DFT results

We ran LDA on PtTeSe (P3m1) and found that its near-Fermi-level density of states (DOS, window half-width ≈ 0.2 eV) is 0.350 states/eV per atom and its average band velocity magnitude at E<sub>F</sub> is 5.490 10⁵ m/s.
When unstrained CoFe (ordered CsCl type, Pm-3m) is measured, the ordered moment is 3.05 μB (for Fe, approximate). When B2 CoFe (Pm-3m) (-3% uniaxial strain along [110]) is calculated with PBEsol, the near-Fermi-level density of states (DOS, window half-width ≈ 0.2 eV) is 0.740 states/eV per atom, the average band velocity magnitude at E<sub>F</sub> is 3.383 10⁵ m/s, the spin polarization near E<sub>F</sub> is -63.19 %, the maximum spin magnetic moment on a single atom is 2.688 Bohr magnetons, the energy difference ΔE with respect to the unstrained lattice is 8.627 meV atom⁻¹ and the uniaxial stress (tension positive) is -7.616 GPa.
When HfSi<sub>4</sub>CGe<sub>4</sub> (R3m, no. 160) is calculated with rev-vdW-DF2, the near-Fermi-level density of states (DOS, window half-width ≈ 0.2 eV) is 0.514 states/eV per atom.
We ran PBEsol on B20 NiSi (P213) (+1.2% uniaxial strain along [111]) and found that its near-Fermi-level density of states (DOS, window half-width ≈ 0.2 eV) is 0.335 states/eV per atom, its energy difference ΔE with respect to the unstrained lattice is 0.951 meV atom⁻¹ and its uniaxial stress (tension positive) is 2.324 GPa.
When Ni<sub>5</sub>Zn<sub>4</sub>Ga (P4/m, no. 83) is calculated with r2SCAN, the near-Fermi-level density of states (DOS, window half-width ≈ 0.2 eV) is 0.491 states/eV per atom.
We ran vdW-DF-C09 on CrPC (R-3m, no. 166) and found that its near-Fermi-level density of states (DOS, window half-width ≈ 0.2 eV) is 0.685 states/eV per atom.
We ran LDA on Au<sub>3</sub>CuSn<sub>4</sub> (P2/m, no. 10) (uniaxial strain ∥ [001]: +3%) and found that its near-Fermi-level density of states (DOS, window half-width ≈ 0.2 eV) is 0.347 states/eV per atom.
We ran PBEsol on InGaPSb (R3m, no. 160) (uniaxial strain ∥ [0001]: +1.5%) and found that its near-Fermi-level density of states (DOS, window half-width ≈ 0.2 eV) is 0.168 states/eV per atom, its average band velocity magnitude at E<sub>F</sub> is 3.953 10⁵ m/s, its energy difference ΔE with respect to the unstrained lattice is 1.634 meV atom⁻¹ and its uniaxial stress (tension positive) is 1.325 GPa.
As measured, AgZn (Pm-3m) has a C11 of 101.9 GPa (ultrasonic pulse-echo data of Matsuo 1980). We ran PBEsol on B2 AgZn and found that its near-Fermi-level density of states (DOS, window half-width ≈ 0.2 eV) is 0.236 states/eV per atom, its average band velocity magnitude at E<sub>F</sub> is 15.13 10⁵ m/s, its polycrystalline shear modulus in the Voigt-Reuss-Hill approximation is 24.89 GPa, its E<sub>VRH</sub> is 69.62 GPa, its C<sub>11</sub> is 119.2 GPa and its C<sub>12</sub> is 112.0 GPa.
When Co<sub>2</sub>Ni (P-3m1, no. 164) is calculated with LDA, the near-Fermi-level density of states (DOS, window half-width ≈ 0.2 eV) is 0.977 states/eV per atom, the average band velocity magnitude at E<sub>F</sub> is 3.216 10⁵ m/s, the spin polarization near E<sub>F</sub> is -59.14 % and the maximum spin magnetic moment on a single atom is 1.535 Bohr magnetons.
When TiGeSi (Fdd2, no. 43) (+1.6% equibiaxial strain in (001)) is calculated with PBEsol, the near-Fermi-level density of states (DOS, window half-width ≈ 0.2 eV) is 0.376 states/eV per atom, the energy difference ΔE with respect to the unstrained lattice is 8.485 meV atom⁻¹ and the mean in-plane normal stress in the tension-positive convention is 6.112 GPa.
We ran PBEsol on FeNiTe<sub>2</sub> (P-3m1, no. 164) (-1.2% equibiaxial strain in (11-20)) and found that its near-Fermi-level density of states (DOS, window half-width ≈ 0.2 eV) is 0.931 states/eV per atom, its average band velocity magnitude at E<sub>F</sub> is 3.085 10⁵ m/s, its energy difference ΔE with respect to the unstrained lattice is 3.401 meV atom⁻¹ and its mean in-plane normal stress in the tension-positive convention is -2.641 GPa.